{"compound": "CaLa2HfO6", "space_group": "R-3, no. 148", "method": "AM05", "remark": "doubtful: it includes the strain energy of another functional's geometry", "E_form [eV atom⁻¹]": -3.34}
{"compound": "Ta2Ni", "space_group": "I4/mmm, no. 139", "method": "DFT-PBEsol", "volume [Å^3/atom]": 15.2, "lab value": "Ta2Ni (I4/mcm): volume = 15.69 Å³/atom (diffraction)"}
{"compound": "Pt5Al7", "space_group": "Amm2, no. 38", "method": "DFT-PBEsol", "volume [Å^3/atom]": 14.9}
{"compound": "BiS2", "space_group": "C2/c, no. 15", "method": "DFT-r2SCAN", "E_form [eV atom⁻¹]": -0.24}
{"compound": "Ba4YSbO8", "space_group": "Cmmm, no. 65", "method": "DFT-HSE06", "calculated direct gap Eg,dir [eV]": 4.922}
{"compound": "PtPd2Cu9", "space_group": "I4/mmm, no. 139", "system": "I4/mmm chemical order, 56% hetero-pairs", "method": "N12", "density of states N(E) averaged over approximately EF ± 0.4 eV [states/eV per atom]": 0.329}
{"compound": "Sc2In2Al3N7", "space_group": "Cm", "system": "-2.4% uniaxial strain along [010]", "method": "DFT-PBEsol", "hole conductivity effective mass (directional harmonic mean) [m_0]": 1.111, "strain energy Es [meV atom⁻¹]": 5.177, "uniaxial stress (+ tensile, − compressive) [GPa]": -6.683}
{"compound": "NbMoO5", "space_group": "Pmma", "method": "DFT-PBEsol", "frequency of the lowest Γ-point optical mode (negative values denote imaginary frequencies) [cm-1]": -164.0}
{"compound": "Ag2ZnSiS4", "space_group": "Pc", "method": "DFT-r2SCAN", "calculated bandgap [eV]": 2.25, "lab value": "optical gap = 3.28 eV"}
{"compound": "Lu2NiAl4Si2", "space_group": "I4/mmm", "method": "rMS-RPBEl", "volume [Å^3/atom]": 17.4}
{"compound": "RbZnSeH", "space_group": "R-3m", "method": "M06", "calculated direct gap Eg,dir [eV]": 3.513}
{"compound": "SrCu3O4", "space_group": "P4/mmm", "method": "DFT-r2SCAN", "unit-cell edge length a [Å]": 5.471, "c-axis lattice parameter [Å]": 3.560, "density [g/cc]": 5.333, "average distance from each atom to its closest neighbor [Å]": 2.015, "lab value": "SrCu3O4 (P4/mmm): a = 5.42 Å (film, 30 nm, electron diffraction)"}